Computed values

With r2SCAN+SOC, we obtain for Bi substituting for Mg in MgCu3S2Se2 in P3m1 (1 in 4) (remark: doubtful: it includes the strain energy of another functional's geometry) a substitution energy of 2.89 eV.
Calculations on the point defect V_{Ga} (q = 0) (site 3 of 4) in a sheet of Ga4In2S5Se (36-atom supercell) with r²SCAN yield a height between the outermost atoms of 5.388 Å, a mean outward shift of the defect site's first shell of neighbours of -0.665 Å and a largest shift of a host atom of 1.167 Å.
Calculations on rhombohedral perovskite KNbO3 with r²SCAN yield a lattice constant a of 5.680 Å and a lattice constant c of 6.984 Å.
Calculations on the (010) face of MoP2 in Cmc21 (t_film = 5.6 Å) with PBE yield a work function of 5.02 eV.
With PBE, we obtain for the (010) face of ordered Ga0.5Al0.5Sb in Cm (t_film = 5.6 Å) a surface energy of 0.16 J/m2.
With PBEsol, we obtain for ordered SiSe1.5S0.5 in C2 a formation energy of -0.46 eV/atom.
Calculations on GeLiNaS4Sr in I-4 with r²SCAN yield a volume of 22.3 Å³/atom.
With PBE, we obtain for Bi4CoMn in P2/m a mean distance from Bi to its 4 nearest neighbours of 2.831 Å.
Calculations on a two-dimensional crystal of ordered Sn0.5Ge0.5Se0.5Te0.5 in Pmc21 (N = 3 layers) with rev-vdW-DF2 yield a mean distance to the nearest neighbour of 2.720 Å, a height between the outermost atoms of 14.31 Å and a mean spacing of the layers of 5.681 Å.
With WC, we obtain for Co2Si3WZr3 in Amm2 a density of states within about 0.4 eV of the Fermi level of 0.575 states/eV per atom.
Calculations on ordered W0.5Mo0.5B in I-4m2 with MACE-MPA-0 (machine-learned potential) yield a lowest optical phonon at the zone centre (negative if imaginary) of 133.5 cm⁻¹.
With LDA, we obtain for a two-dimensional crystal of orthorhombic Sb2Se3 (N = 2 layers) an ionization energy of 5.05 eV. Measurements on Sb2Se3 (orthorhombic, Pbnm setting, Pnma) find an ionisation energy of 5.13 eV ((100) face, XPS valence band edge and secondary electron cut-off).